First-principles data

1. FeMn3Pt3 [P1]: hybrid DFT (HSE06) calculated bandgap 0.00 eV
2. As2SSe2 [C2/m], pressure: 2 GPa: vdW-DF-cx hole eff. mass (directional harmonic avg.) 0.247 m₀
3. MgAl2N [P63/mmc]: SevenNet-0 (machine-learned potential) (remark: doubtful: it relaxed to a cell whose proportions differ from the given one's by over 8%) shear modulus (VRH average) 11.83 GPa, modulus of elasticity (Hill average) 33.88 GPa, c11 141.0 GPa, c12 113.5 GPa, c13 56.59 GPa, c33 80.71 GPa
4. LaOsSbO6 [P312]: PBEsol+SOC highest spin magnetic moment among all atomic sites 1.303 Bohr magnetons, maximum absolute local orbital moment 0.017 Bohr magnetons
5. silicon dioxide [P6_322], -3% uniaxial deformation along [1-100], cell otherwise fixed: DFT (PBEsol) calculated minimum direct band gap 5.604 eV; vs measured: unstrained SiO2 (P42/mnm): optical gap 8.75 eV (single crystal, 290 K, optical absorption threshold)
6. bilayer strontium ruthenate [I4/mmm]: EV93 DOS within ~0.4 eV of E_F 0.332 states/eV per atom, spin polarization near the Fermi level -49.18 %, highest spin magnetic moment among all atomic sites 1.410 Bohr magnetons
7. CoNiCuAl2 [P3m1], pressure: 3 GPa: DFT (PBEsol) volume per atom 12.7 Å³ per atom
8. Tl2Ga2S3Se [R3m]: rev-vdW-DF2 enthalpy of formation -0.38 eV per atom
9. In2B5P3As4 [R3m], at 3 GPa: DFT (r2SCAN) calculated bandgap 0.00 eV
10. Sr2ZrPt3Sb4 [P-4m2], biaxial ε_∥ = -1.2%, (001) plane: TM volume per atom 23.5 Å³ per atom
11. PdCoSn6 [R-3]: hybrid DFT (HSE06) calculated bandgap 0.00 eV
12. C7H6ClNO2 [P-1], pressure: 1.5 GPa: DFT (LDA) hole eff. mass (directional harmonic avg.) 2.371 m₀
13. SrCaIrGaO6 [Cm], +2% [001] uniaxial strain: DFT (PBEsol) calculated bandgap 0.00 eV
14. antifluorite K2ReCl6 [Fm-3m]: evGW@r2SCAN (remark: not the ground state) calculated bandgap 4.77 eV
15. InCr4NiSe8 [F-43m]: DFT (PBEsol) (remark: doubtful) DOS within ~0.4 eV of E_F 0.411 states/eV per atom, spin polarization near the Fermi level 67.53 %, shear modulus (VRH average) 20.02 GPa, modulus of elasticity (Hill average) 55.36 GPa, c11 109.1 GPa, c12 63.30 GPa
16. LaOs2Ga2C [P4/mmm]: DFT (PBEsol) enthalpy of formation -0.30 eV per atom